When V2TiHfGe2 (space group Cmcm) is calculated with DFT (LDA) (remark: doubtful: it includes the strain energy of another functional's geometry), the formation energy is -0.62 eV per atom. We ran r²SCAN+D4 on the neutral rubidium self-interstitial in HgNaRbF6 (space group P312) (27-atom cell) (remark: doubtful: the average over energy may be far from the value at the Fermi level itself, and can even change the other way) and found that its density of states within about 0.4 eV of the Fermi level is 0.588 states/eV per atom. Experimentally, BiAgOSe (P4/nmm) has a band gap of 0.96 eV (powder, optical characterization). We ran HSEsol+SOC on BiAgOSe (space group P4/nmm) and found that its calculated band gap is 0.73 eV. When ordered Mo0.125W0.875N (space group Imm2) is calculated with PET-OMat-S (machine-learned potential), the shear modulus (Hill average) is 201.8 GPa, the Young's modulus (Hill average) is 512.9 GPa, the highest zone-centre vibration of the computed cell is 588.1 cm⁻¹, the energy of mixing from MoN and WN in the P63/mmc structure is 6.789 meV/atom, the Poisson's ratio (Hill average) is 0.271 and the longitudinal speed of sound in a polycrystal is 6.520 km/s. When the neutral cesium self-interstitial in SnCs2Cl4Br2 (space group I4/mmm) (36-atom cell) is calculated with DD-r²SCANH, the largest spin moment on one atom is 0.150 μB. We ran SevenNet-0 (machine-learned potential) on AlCu3Ni4 (space group I4/mmm) and found that its shear modulus (Hill average) is 56.04 GPa, its Young's modulus (Hill average) is 152.3 GPa, its elastic constant C11 is 248.1 GPa, its elastic constant C12 is 135.7 GPa, its elastic constant C13 is 165.2 GPa and its elastic constant C33 is 195.1 GPa. When W3Hf3C4Si2 (space group P3m1) is calculated with hybrid DFT (HSE06), the density of states within about 0.4 eV of the Fermi level is 0.338 states/eV per atom. Experiment gives Cu2SrSiS4 (P31) a smallest direct gap of 3.4 eV (powder, diffuse reflectance). When Cu2SrSiS4 (space group I-42m) is calculated with hybrid DFT (HSE06), the calculated smallest direct gap is 2.618 eV. When MoTaSi2C4(11-20) surface (space group P3m1) (4.7 Å film) is calculated with hybrid DFT (HSE06), the density of states within about 0.2 eV of the Fermi level is 0.193 states/eV per atom. We ran r²SCAN+rVV10 on the neutral molybdenum vacancy (next to 3 S and 3 Se) in Mo2SSe2Te (space group P3m1) (24-atom cell) and found that its largest spin moment on one atom is 0.301 μB. We ran hybrid DFT (HSE06) on K2AgAuC4 (space group Pmmm) and found that its volume is 26.1 Å³ per atom. When InPt2Ba(11-20) surface (space group R-3m) (6.9 Å film) is calculated with DFT (r2SCAN), the calculated band gap is 0.00 eV. When AlGaTe3(010) surface (space group Cc) (12.6 Å film) is calculated with hybrid DFT (HSE06), the calculated band gap is 1.32 eV. We ran hybrid DFT (HSE06) on substitutional phosphorus on the selenium site (site 5 of 5) in Cd4Mg2Se5Te (space group P1) (1 in 20) and found that its substitution energy is 2.89 eV. When substitutional selenium on the bromine site in PdTl2Cl3Br (space group Amm2) (1 in 4) is calculated with mBEEF, the net spin moment of the cell is 1 μB and the largest spin moment on one atom is 0.444 μB. When AgSr4(001) surface (space group I4/m) (8.1 Å film) is calculated with DFT (r2SCAN) (remark: doubtful), the density of states within about 0.2 eV of the Fermi level is 1.002 states/eV per atom.